| Crystal | Space group | Case | Theory | Remark | Result | expt. |
|---|---|---|---|---|---|---|
| AlIrLu | P6̄2m | - | PET-OMat-S (machine-learned potential) | without LO-TO splitting | highest optical phonon frequency at Γ 338 cm^-1 | - |
| Zn₂CuAu | Pmmn | biaxially strained by -2.4% in the (001) plane | HSE06 | - | cell volume per atom 14.2 Å³ per atom | unstrained Zn2CuAu (Fm-3m): volume = 14.26 Å³/atom (diffraction) |
| AgS₂TaO₇ | Cmcm | biaxially strained by +0.8% in the (100) plane | r2SCAN+D3(BJ) | - | reciprocal of the direction-averaged inverse hole effective mass 4.042 m_0 | - |
| AlPt₇ | Fm3̄m | at a pressure of 2 GPa | HSE06 | - | cell volume per atom 14.8 Å³ per atom | - |
| In₄NAs₃ | P3m1 | +3% [0001] uniaxial strain | SevenNet-l3i5 (machine-learned potential) | - | E(ε) − E(0) 6.515 meV atom⁻¹; σ_uniaxial (tensile > 0) 2.733 GPa | - |
| MoBaO₄ | I4₁/amd | - | r2SCAN-L | - | formation energy per atom -2.69 eV atom⁻¹ | MoBaO4 (I41/a): formation enthalpy = -370 kcal/mol (298 K) |
| Zr4TiCrN6 | C2/m | - | MACE-MPA-0 (machine-learned potential) | - | cell volume per atom 11.5 Å³ per atom | - |
| AgIr₈ | I4/mmm | - | SevenNet-l3i5 (machine-learned potential) | without LO-TO splitting | highest optical phonon frequency at Γ 187 cm^-1 | - |